DFT results

crystal, symmetry, system, method, result, measured
fluorite-type CoSi2, Fm-3m, spin-orbit: if heavy, anisotropic Eliashberg theory in r2SCAN, "anisotropic Eliashberg Tc (r2SCAN, with any spin-orbit correction) 0.5 K", -
BiLiSe2, Fd-3m, -, "r2SCAN+rVV10, quasi-harmonic to first order", mean linear thermal expansion coefficient at room temperature from r2SCAN 28.2 10⁻⁶/K; r2SCAN Grüneisen parameter γ at room temperature 2.09; isochoric temperature derivative of pressure at room temperature from r2SCAN 3.49 MPa/K, -
LaNiH4, Cmcm, "(010) surface, no spin", r2SCAN, surface energy σ 0.71 J m-2, -
Ba2F10Hf2O2, C2/m, -, HSE06, calculated VBM–CBM gap 6.03 eV, -
HgO3Ta, P-4c2, -, r2SCAN, density ρ 9.42 g/cm3; decomposition energy (negative if stable) -43 meV/atom; crystal binding energy relative to isolated atoms 5.70 eV/atom, -
Rh3Sb4Ta3, I-43d, -, r2SCAN, ΔHf -0.21 eV/atom, -
CNTi3, C2/m, (10-1) facet, r2SCAN, surface energy σ 2.02 J m-2, -
BeLi6O4, P42/nmc, -, r2SCAN, ΔHf -2.14 eV/atom, -
B2BaIr2, I4/mmm, -, r2SCAN, bulk modulus B 109 GPa, -
AlBr3Cl2SeTeY2, C2/c, -, r2SCAN, magnetic moment per atom 0.00 μB/atom, -
Cu2Ta3NbO11, Cc, temperature: 300, r2SCAN+U, "κL along c at room temperature (r2SCAN+U, phonon BTE) 1.49 W/mK", -
GeO8TiZr2, I-4, -, r2SCAN+rVV10, magnetic moment per atom 0.00 μB/atom, -
Nb2O6Ta, P42/mnm, (102) facet, r2SCAN, surface energy σ 1.19 J m-2, -
BaO6PbSn2, R3, -, "an optimally tuned hybrid (PBE-based, with a spin-orbit correction)", calculated difference between the minimum direct gap and the fundamental gap with the optimally tuned hybrid functional 0.49 eV, -
O6V2W, P-31m, -, r2SCAN+U, calculated Kane energy parameter of the lowest vertical band-to-band transition 0.08 eV; calculated absorption onset offset E_onset − Eg 0.31 eV; birefringence at 589 nm 0.638; refractive index at 589 nm 2.65, -
NaO2Ta, P63/mmc, temperature: 300, Boltzmann equation in the hybrid HSE06, "orientationally averaged κph at room temperature from the BTE with HSE06 force constants 47.79 W/mK; κL along the lowest-κL direction (HSE06, 300 K) 6.72 W/mK; ratio of the largest to the smallest principal lattice thermal conductivity at room temperature calculated with the HSE06 hybrid functional 10.2; mean relative phonon linewidth at room temperature (HSE06) 0.9 %; off-diagonal fraction κOD/κL at room temperature from phonon Boltzmann transport at the HSE06 level 0.18 %", -
Ge2O7Sr3, I4/mmm, -, r2SCAN, calculated VBM–CBM gap 2.32 eV, -
Ag2O4SiZn, I-4, "temperature: 800, phases: crystal", r2SCAN, DFT-MD volume of the crystalline solid at 800 K 13.21 Å^3/atom, -
Ga2KP3Zn, Ama2, -, r2SCAN, elastic shear modulus 27 GPa; Young's modulus (Y) 70 GPa, -
Bi2FeO6Sc, P21, -, a switching path (energies and Berry phases in r2SCAN+U), intrinsic coercive electric field Ec 6.5 MV/cm, -
BBeMgN, P63/mmc, (0001) facet, r2SCAN, electron work function 2.70 eV, -
N5Sc4Ta, Immm, -, r2SCAN, magnetic moment per atom 0.00 μB/atom, -
SnS (tin(II) sulfide), Ama2, "temperature: 600, bands: hse06, carriers: holes, doping: 19", "strained cells' levels (r2SCAN, without spin-orbit coupling)", hole deformation potential 4.6 eV, -
Li7NbO6, R3, -, HSE06, phonon thermal conductivity in the direction of highest conductivity at room temperature from HSE06 Boltzmann transport calculations 4.22 W/mK, -
GaGeLiP2S2Zn, P-421m, -, HSE06, calculated smallest direct gap 2.68 eV; density ρ 3.51 g/cm3; decomposition energy (negative if stable) 29 meV/atom, -
GaGeLiO4, P4122, temperature: 300, r2SCAN, "highest principal lattice thermal conductivity (LTC) at room temperature from an r2SCAN phonon BTE calculation 13.59 W/mK; Tr(κL)/3 of the isotopically pure material at room temperature (BTE, r2SCAN functional) 13.47 W/mK; four-phonon scattering fraction for heat-carrying modes at room temperature from the Boltzmann transport equation with r2SCAN 3.0 %; MFP below which phonons contribute 50% of κ_lat at room temperature (r²SCAN, BTE) 109.4 nm; aa component of the lattice thermal conductivity tensor at room temperature (BTE with r2SCAN force constants) 13.14 W/mK; b-axis κl at room temperature obtained by solving the BTE with the r²SCAN functional 13.14 W/mK", -
Ge2InNaSn3, P21212, temperature: 300, Boltzmann equation in PBEsol, "isotropic average of κph at room temperature from the Peierls-Boltzmann equation at the PBEsol level 1.21 W/mK; PBEsol Boltzmann-transport lattice thermal conductivity κl along the lowest-κ direction at room temperature 0.95 W/mK; lattice thermal conductivity anisotropy κ_max/κ_min at room temperature (PBEsol, BTE) 1.57; average phonon linewidth-to-frequency ratio at room temperature from the Boltzmann transport equation with PBEsol 3.89 %; ratio of off-diagonal to total phonon thermal conductivity at room temperature in a PBEsol BTE calculation 9.81 %", -
AlCsFeH6, C2/m, -, the Bethe-Salpeter equation (on r2SCAN's bands), "BSE binding energy of the lowest singlet exciton 1.878 eV; splitting between the lowest singlet and the lowest bright exciton 1284 meV; splitting between the lowest singlet and the first non-dark singlet 1284 meV; total oscillator strength of the lowest bright exciton 0.43 per nm³; f_osc (first bright exciton, optimal polarization) 1.3 per nm³; E(S1) − E(T1) 487.1 meV", -
Au3CsS2, P-3m1, "temperature: 900, bands: hse06, carriers: holes, doping: 19", r2SCAN's bands fitted to HSE06's (with spin-orbit coupling), "HSE06 band gap of the underlying bands, including spin–orbit coupling 2.70 eV", -
AuIrS2, R-3m, temperature: 300, "Boltzmann equation in PET-MAD, on a structure that the potential relaxed and DFT didn't", "coherence (tunnelling) conductivity normalised to total κL at room temperature (BTE, MLIP force constants) 0.00 %; relative weight of the four-phonon channel in the scattering of phonons that carry heat, from MLIP-based Boltzmann transport at room temperature 16.0 %; phonon MFP at 50% of cumulative κL at room temperature from the Boltzmann transport equation with an MLIP 119.4 nm; κ_lat (a axis, 300 K, MLIP-BTE) 30.87 W/mK; lattice thermal conductivity κb at room temperature from BTE calculations with an ML potential 30.87 W/mK; c-axis phonon thermal conductivity κph at room temperature (Boltzmann transport equation, MLFF) 37.41 W/mK", -
BeGa2GeN4, P-42m, temperature: 300, r2SCAN, "highest principal lattice thermal conductivity (LTC) at room temperature from an r2SCAN phonon BTE calculation 86.65 W/mK; Tr(κL)/3 of the isotopically pure material at room temperature (BTE, r2SCAN functional) 96.61 W/mK; four-phonon scattering fraction for heat-carrying modes at room temperature from the Boltzmann transport equation with r2SCAN 2.2 %; MFP below which phonons contribute 50% of κ_lat at room temperature (r²SCAN, BTE) 178.6 nm; aa component of the lattice thermal conductivity tensor at room temperature (BTE with r2SCAN force constants) 79.55 W/mK; b-axis κl at room temperature obtained by solving the BTE with the r²SCAN functional 79.55 W/mK", -
MgS (magnesium sulphide), P63/mmc, -, r2SCAN+rVV10, density ρ 2.23 g/cm3; decomposition energy (negative if stable) 68 meV/atom; crystal binding energy relative to isolated atoms 4.08 eV/atom, "MgS (Fm-3m): cohesive energy = 4.04 eV per atom (with the zero-point energy taken out); MgS (cubic, Fm-3m): density = 2.68 g/cm³ (298 K)"